Within rigid-ion Morse (force field), TiSi3O8 (P-6m2) (P-6m2 order with 50% unlike pairs) is found to have an energy relative to the P3m1 order with 50% unlike pairs of -0.048 meV/atom. Within LDA, 4H-zinc sulfide is found to have a computed smallest direct gap of 2.470 eV. Measurements on it find a band gap of 3.85 eV (4H). Within GGA-PBE, InGaBAs3 (P3m1, No. 156) is found to have an energy of formation of 0.1 eV/atom. SnSi9 (I-4m2, No. 119) (+1% uniaxial deformation along [001]) was studied in GFN1-xTB (tight binding) (remark: without LO-TO splitting), where its top optical phonon equals 454 cm-1. wurtzite MgTe (P63mc) was studied in r²SCAN, where its volume equals 34 Å³/atom. When it is measured, the volume is 33.00 Å³/atom (diffraction). orthorhombic strontium stannate (Pnma, No. 62) was studied in r²SCAN+D3(BJ), where its computed band gap equals 2.6 eV. In experiments on it, the band gap is 4.1 eV. Within r²SCAN, HfZr3N4 (C2/m, No. 12) is found to have a lattice constant a of 10.72 Å, a lattice constant b of 3.225 Å, a lattice constant c of 5.605 Å, a density of 8.844 g/cm³, a mean distance to the nearest neighbour of 2.255 Å and a β of the conventional cell of 100.0 °. Ti2NbAl5 (Pmm2, No. 25) (-1% equibiaxial strain in (100)) was studied in GGA-PBE, where its lattice constant a equals 3.946 Å, its lattice constant b equals 3.998 Å, its lattice constant c equals 8.105 Å, its density equals 4.202 g/cm³, its mean distance to the nearest neighbour equals 2.756 Å and its shortest distance from Al to its first shell of neighbours equals 2.722 Å. AgCu7O4 (P2/m, No. 10) was studied in r²SCAN (remark: doubtful), where its lattice constant c equals 6.445 Å and its β of the conventional cell equals 97.74 °. FeHfF7 (P21/m, No. 11) was studied in PBE+U, where its volume equals 14 Å³/atom. Co2PdSi6 (P-3m1, No. 164) was studied in GGA-PBEsol, where its density of states within about 0.2 eV of the Fermi level equals 0.242 states/eV per atom. glaserite-type Rb3YV2O8 was studied in PBE+U, where its energy of formation equals -2.7 eV/atom.